With r2SCAN meta-GGA, we obtain for MgGa4 in Imma a ΔE_f of 0.0 eV per atom.
With r2SCAN meta-GGA, we obtain for BaPdZrS3 in No. 11 an elastic modulus c44 of 36.4 GPa, an elastic modulus c55 of 22.7 GPa, an elastic modulus c66 of 47.2 GPa, an elastic modulus c15 of -14.6 GPa, an elastic modulus c25 of -5.6 GPa and an elastic modulus c35 of 6.3 GPa.
Calculations on rubidium hydrogen sulfate in No. 14 with r2SCAN meta-GGA yield an occupation n_2p per O atom of 4.9 and a band center ε_2p − E_VBM of occupied O states of -2.70 eV.
Calculations on Cs2Ce2ZrSe6 in No. 12 with r2SCAN+rVV10 yield an average volume per atom of 35 Å³ per atom.
With r2SCAN+rVV10 shifted to the HSE06 gap, we obtain for Tl3SbS3 in No. 160 an ordinary refractive index at 589 nm of 3.78 and a n (E ∥ c, λ = 589 nm) of 3.51.
Calculations on PtO2 in R-3m with HSE06 hybrid DFT yield a computed electronic band gap of 3.0 eV. Measurements on PtO2 (P-3m1) find a band gap of 1.3 eV (film, optical).
Calculations on ScRh3C in Pm-3m with r2SCAN meta-GGA yield a wavelength of the dip in reflectivity of 390 nm and a dip reflectivity R_dip of 48 %.
With r2SCAN meta-GGA, we obtain for PdAg4Au2 in No. 65 a Fermi-level density of states g(E_F) in the presence of SOC of 0.28 per eV per atom.
Calculations on ZrPt7Ge2 in No. 139 with r2SCAN meta-GGA yield a plasma energy of 4.20 eV, an rms band velocity at the Fermi level of 6.64 ×10⁵ m/s, a product of electrical resistivity ρ and carrier mean free path λ of 19.9 ×10⁻¹⁶ Ω m², a minimum plasma frequency of 3.80 eV, an ω_p,max of 4.39 eV and a resistivity–mean free path product along the best axis of 18.9 ×10⁻¹⁶ Ω m².
Calculations on Sr(VO)2(AsO4)2 in No. 19 with r2SCAN+U yield an elastic modulus c44 of 28.6 GPa, an elastic modulus c55 of 56.6 GPa and an elastic modulus c66 of 58.4 GPa.
With r2SCAN meta-GGA, we obtain for HfZrTiNi2Pd2As4 in Pm an average Bader charge of Hf of 1.70 e, an average Bader charge of Zr of 1.70 e, an average Bader charge of Ti of 1.44 e, an average Bader charge of Ni of -0.21 e, an average Bader charge of Pd of -0.50 e and an average Bader charge of As of -0.86 e.
Calculations on Ge2MoF8 in No. 2 with r2SCAN+U+rVV10 yield an average molybdenum spin moment with its induced spin polarisation included of 2 Bohr magnetons.
Calculations on Zr2IrP in No. 11 with r2SCAN meta-GGA yield a free-carrier plasma energy without interband screening of 3.34 eV, a minimum Drude plasma frequency over polarization directions of 2.77 eV, an energy of the lowest plasmon mode of 17.74 eV, a solar energy absorption of an opaque layer of 48 %, a VLT (10 nm film) of 27 % and a width of the energy range where the principal components of Re ε differ in sign of 0.00 eV.
Calculations on Hf5Rh6In in No. 71 with r2SCAN meta-GGA yield a wavelength of the dip in reflectivity of 490 nm and a dip reflectivity R_dip of 37 %.
Calculations on K2TlPaSe4 in P2/m with r2SCAN+rVV10 yield an average volume per atom of 31 Å³ per atom.
Calculations on CaFeNb2N4 in No. 63 with r2SCAN meta-GGA yield a main component V_zz of the EFG tensor at Nb of -3.21 ×10²¹ V/m², an electric field gradient asymmetry η at the niobium nucleus of 0.54, an unsigned quadrupole coupling constant (QCC) of Nb of 24.9 MHz and a max. NQR freq. (Nb) of 4.04 MHz.
With r2SCAN meta-GGA, we obtain for LaIrZnGe2 in No. 119 a DOS at E_F of 0.47 per eV per atom.
Calculations on CsMo3Br3Cl4 in P-31c with r2SCAN+U+rVV10 yield an elastic modulus c11 of 25.8 GPa, an elastic modulus c12 of 10.1 GPa, an elastic modulus c13 of 10.5 GPa, an elastic modulus c33 of 20.0 GPa, an elastic modulus c44 of 8.3 GPa and an elastic modulus c15 of 4.4 GPa.
Calculations on K2Dy4Cu4S9 in No. 12 with r2SCAN meta-GGA yield an energy separation ΔE to the next valence band of 0.01 eV.
Calculations on TlNiS in No. 14 with r2SCAN+rVV10 yield a mean Tl Bader volume of 27.2 Å3, a mean Ni Bader volume of 12.7 Å3 and a mean S Bader volume of 21.8 Å3.
With HSE06 hybrid DFT, we obtain for NpGeBr6 in C2/m a computed electronic band gap of 2.0 eV.
With r2SCAN meta-GGA, we obtain for SrRuAsF in No. 129 an average Bader charge of Sr of 1.60 e, an average Bader charge of Ru of -0.22 e, an average Bader charge of As of -0.51 e and an average Bader charge of F of -0.87 e.
With r2SCAN+U, we obtain for MgHfV2O6 in No. 1 an average volume per atom of 11 Å³ per atom.
Calculations on BaCuP in No. 187 with r2SCAN meta-GGA yield a bulk resistivity times mean free path along the axis where the product is largest of 934 ×10⁻¹⁶ Ω m².